Computed values

hexagonal ReB2 (P63/mmc)
functional: PW91
volume: 9 Å³ per atom
observed: volume = 9.08 Å³/atom (diffraction)

Nb₃ZrO₈ (Cmmm), biaxial ε_∥ = +1.2%, (010) plane
functional: SevenNet-l3i5 (machine-learned potential)
volume: 11 Å³ per atom

Rb₂Bi₂Co₂O₇ (C2/m)
functional: PBE+U
volume: 21 Å³ per atom

RuSi₂ (Fm3̄m)
functional: PW91
volume: 16 Å³ per atom